Computed values

formula; space group; case; functional; remark; result; lab value
NaAuTe; P6_3/mmc; -; PBE+D3(BJ); without LO-TO splitting; highest phonon wavenumber at q = 0 (without LO–TO splitting) 157 cm-1; -
CoPt2RuSi4; Pm; -; DFT-PBEsol; -; magnetization M 0.01 μB per atom; -
KI; Pm-3m; -; DFT-PBE; without LO-TO splitting; highest phonon wavenumber at q = 0 (without LO–TO splitting) 67 cm-1; KI (Fm-3m): highest zone-centre phonon 101 cm⁻¹ (film, far-infrared transmission)
Zr3Al3C5; P6_3/mmc; -3% equibiaxial strain in (10-10); DFT-PBEsol; -; computed bandgap energy 0.00 eV; unstrained Zr3Al3C5 (P63/mmc): band gap 0 eV (metallic, no gap)
Pt2Ge; P6_3/mmc; at 3 GPa; DFT-PBE; -; N(E) within ~0.2 eV of EF 0.549 states/eV per atom; -
TaNb3S4Se4; P3m1; +2.4% equibiaxial strain in (0001); PBE+D3(BJ); -; lattice strain perpendicular to the (0001) planes -1.279 %; -
Ga4PAs3; I-42m; -; r2SCAN+D3(BJ); -; computed bandgap energy 0.95 eV; Ga4PAs3 (alloy, F-43m): band gap 1.72 eV (film, photoluminescence)
germanium dioxide; P6_422; -; HSE06@PBE; -; computed bandgap energy 4.85 eV; GeO2 (rutile, P42/mnm): band gap 4.68 eV